{"compound": "LaPt2Sn2 intermetallic", "space_group": "P4/nmm", "method": "r²SCAN", "density ρ [g cm⁻³]": 11.19, "cohesion energy [eV/atom]": 5.34, "total DOS at the Fermi energy [per eV per atom]": 0.53}
{"compound": "strontium fluoride SrF4", "space_group": "P4/nmm", "method": "HSE", "atomic volume [Å³/atom]": 15.9}
{"compound": "Tl2CdGeTe4", "space_group": "I-42m", "method": "HSE", "calculated Eg [eV]": 0.98}
{"compound": "cesium scandium sulfide Cs4Sc5S10", "space_group": "C2/m", "method": "r²SCAN", "S-p fraction of N(EF) [%]": 94}
{"compound": "MnTe", "space_group": "P4/nmm", "method": "r²SCAN", "atomic volume [Å³/atom]": 30.8, "experiment": "MnTe (P63/mmc): volume = 26.62 Å³/atom (diffraction)"}
{"compound": "lutetium hafnium tantalum oxide LuHfTaO6", "space_group": "Pmn2_1", "method": "HSE", "magnetic moment [μB/atom]": 0.00}
{"compound": "Br2GdO4Tc", "space_group": "I-4m2", "method": "r2SCAN+rVV10", "ΔEf [eV/atom]": -2.00}
{"compound": "LaMgZn2", "space_group": "Cmcm", "method": "GGA-PBEsol", "density ρ [g cm⁻³]": 5.57, "total DOS at the Fermi energy [per eV per atom]": 0.86}
{"compound": "CmPt", "space_group": "Pnma", "method": "the free ion's multiplets", "effective paramagnetic moment μ_eff of the isolated f-electron ion at 300 K [μB]": 7.7}
{"compound": "ThO", "space_group": "Fm-3m", "method": "GGA-PBE", "ΔEf [eV/atom]": -2.61}
{"compound": "lithium barium tin sulfide Li2BaSnS4", "space_group": "I-42m", "method": "r²SCAN", "decomposition energy (negative if stable) [meV atom⁻¹]": -38}
{"compound": "calcium niobium oxide CaNbO3", "space_group": "P-1", "method": "r²SCAN", "magnetic moment [μB/atom]": 0.00}
{"compound": "LaCu3Mn4O12", "space_group": "P-1", "method": "r²SCAN", "magnetic moment [μB/atom]": 0.50}
{"compound": "BaAuO2Br", "space_group": "Ama2", "system": "compare: mixture", "method": "PBEsol against the same mixture", "formation energy with respect to competing phases (PBEsol) [meV atom⁻¹]": 232}
{"compound": "BaO6PdSe2", "space_group": "C2/c", "method": "r2SCAN+rVV10", "magnetic moment [μB/atom]": 0.00}
{"compound": "platinum bromide PtBr2", "space_group": "C2/m", "method": "HSE", "calculated Eg (direct) [eV]": 2.44}